First-principles data

With r²SCAN, we obtain for BaCaAu2Ag2 (space group P-3m1) an E_f of -0.57 eV per atom.

Calculations on cuprite (cuprous oxide) with r²SCAN yield a lowest optical-branch frequency at the BZ center (negative for an imaginary mode) of 72.14 cm-1.

Calculations on La2PdIrMg4 (space group Amm2) (at the lattice parameters of La2PdIrIn4) with r²SCAN yield a density of states within about 0.2 eV of the Fermi energy of 0.639 states/eV per atom.

Calculations on Be2PdO4 (space group Cmmm) with r2SCAN+D3(BJ) yield a lowest optical-branch frequency at the BZ center (negative for an imaginary mode) of -400.5 cm-1, a relative permittivity εr (electronic contribution, averaged over directions) of 5.473 and a static refractive index n(0) averaged over directions of 2.339.

Calculations on ordered BeS0.5Te0.5 (space group I-42d) (+1.2% biaxial strain parallel to (001)) with PET-OMat-S (machine-learned potential) yield a volume per atom of 18.4 Å³/atom.

Calculations on YZnGa (space group P6_3mc) (12 GPa) with HSE06 yield a calculated band gap Eg of 0.00 eV.

With r²SCAN, we obtain for Mg3AlGaSe6 (space group R3m) a volume per atom of 24.5 Å³/atom.

With HSE06, we obtain for OsPdAs (space group F-43m) an E_f of 0.04 eV per atom.

With PBEsol, we obtain for Ag3TeO4F (space group P-43m) (remark: without LO-TO splitting) a highest Γ-point phonon frequency of 699 cm-1.

With AM05, we obtain for Mn2SnS4 (space group Cmmm) a total magnetic moment per atom of 0.00 μB/atom.

Calculations on ZrAuIn (space group F-43m) with rSCAN (remark: doubtful: it includes the strain energy of another functional's geometry) yield an E_f of -0.59 eV per atom.

With r²SCAN, we obtain for Na2O (space group Fm-3m) an orientation-averaged phonon thermal conductivity at 300 K of 11.11 W/(m·K) and a direction-averaged lattice contribution to the thermal conductivity at 300 K with every element isotopically pure of 11.11 W/(m·K).

With PBEsol, we obtain for ordered Mg0.5Zn0.5O (space group C222) (at the lattice parameters of CdZnO2) a calculated band gap Eg of 1.44 eV. In experiments on Mg0.5Zn0.5O (alloy), the band gap is 4.5 eV (film).

Calculations on AuSn (space group P2_1/m) with r2SCAN+rVV10 yield an E_f of -0.11 eV per atom. In experiments on AuSn (P63/mmc), the formation enthalpy is -30.5 kJ/mol (at 273 K, by metal solution calorimetry).

With r²SCAN, we obtain for CaIr2BP (space group I4mm) an E_f of -0.79 eV per atom.

With PET-MAD-S 1.6 (machine-learned potential), we obtain for AuGaSe2 (space group I-42d) (remark: without LO-TO splitting) a highest Γ-point phonon frequency of 236 cm-1.

Calculations on Nb3Ti2Mo4 (space group P-3m1) (at the lattice parameters of Nb3W2Mo4) with HSE12 (remark: doubtful) yield a density of states within about 0.2 eV of the Fermi energy of 0.779 states/eV per atom.

Calculations on KSbS2 (space group C2/c) (uniaxial [010] strain of +0.75%) with r²SCAN yield a lattice parameter along the a axis of 8.830 Å, a unit-cell parameter b of 9.270 Å, a unit-cell edge length c of 6.900 Å, a ρ_calc of 3.116 g/cm^3, a mean nearest-neighbour distance of 2.636 Å and a smallest first-neighbour distance of sulfur of 2.438 Å. In experiments on KSbS2 (C2/c), a = 8.75, b = 8.98, c = 6.84 Å (on the paper's own axes). In experiments on unstrained KSbS2 (C2/c), the density is 3.19 g/cm³ (direct density measurement).

Calculations on AgPtPd2 (space group P4/mmm) (on the lattice of MgPtPd2) with optB88-vdW (remark: doubtful) yield a density of states within about 0.2 eV of the Fermi energy of 1.057 states/eV per atom and an average band velocity magnitude at EF of 3.203 10⁵ m/s.

With LDA, we obtain for CuAgZnSiTe4 (space group I-4) a formation energy referenced to the I-42m phases of Cu2ZnSiTe4 and Ag2ZnSiTe4 of 2.119 meV/atom.

With HSE06, we obtain for Pt2CuIn (space group P4/mmm) a density of states within about 0.2 eV of the Fermi energy of 0.197 states/eV per atom and an average band velocity magnitude at EF of 8.568 10⁵ m/s.

Calculations on distrontium germanide (space group Fm-3m) with PBEsol (remark: doubtful: the gap is so narrow that the bands may be inverted) yield an effective mass of electrons of 0.52 m₀.

With LDA, we obtain for NbW5Ta2 (space group I4/mmm) a density of states within about 0.2 eV of the Fermi energy of 0.454 states/eV per atom.

With HSE06, we obtain for In4NAs3 (space group R3m) a calculated band gap Eg of 0.00 eV.

Calculations on Mg2Sc2Cu (space group I4/mmm) (uniaxial [100] strain of -1.5%) with r²SCAN (remark: doubtful: two programs disagree under PBEsol) yield a unit-cell edge length c of 19.49 Å.

With HSE06, we obtain for Mo2CrMn3 (space group R-3m) (+1% biaxial strain parallel to (0001)) (remark: without LO-TO splitting) a highest Γ-point phonon frequency of 329 cm-1.

Calculations on A15 Mo3Ir (7.5 GPa) with WC yield a calculated band gap Eg of 0.00 eV. Measurements on Mo3Ir (Pm-3n) at ambient pressure find a band gap of 0 eV (a metal, no gap).

Calculations on HfZr2C3 (space group P3m1) (+1.6% biaxial strain parallel to (0001), zero out-of-plane strain) with HSE06 yield a lowest optical-branch frequency at the BZ center (negative for an imaginary mode) of 83.40 cm-1.

Calculations on V3Mo3Si2 (space group R32) with LDA yield a calculated band gap Eg of 0.00 eV.

Calculations on BaIrRhO6 (space group P312) (+1% strain along the [0001] axis, no transverse cell relaxation) with HSE06 yield a lowest optical-branch frequency at the BZ center (negative for an imaginary mode) of 76.39 cm-1.

Calculations on α-cristobalite germanium dioxide with r2SCAN+D3(BJ)-ATM yield a lowest optical-branch frequency at the BZ center (negative for an imaginary mode) of 73.67 cm-1, a relative permittivity εr (electronic contribution, averaged over directions) of 2.828, a static refractive index n(0) averaged over directions of 1.682 and an extraordinary minus ordinary refractive index of -0.006. In experiments on GeO2 (P42/mnm), the electronic permittivity is 4.4 (along c). In experiments on GeO2 (hexagonal, P3121), the size of the birefringence is 0.04. In experiments on GeO2 (quartz, P3121), the refractive index is 1.735.

Calculations on Sr2NiCu (space group R3m) with optB88-vdW (remark: doubtful) yield an average band velocity magnitude at EF of 4.086 10⁵ m/s.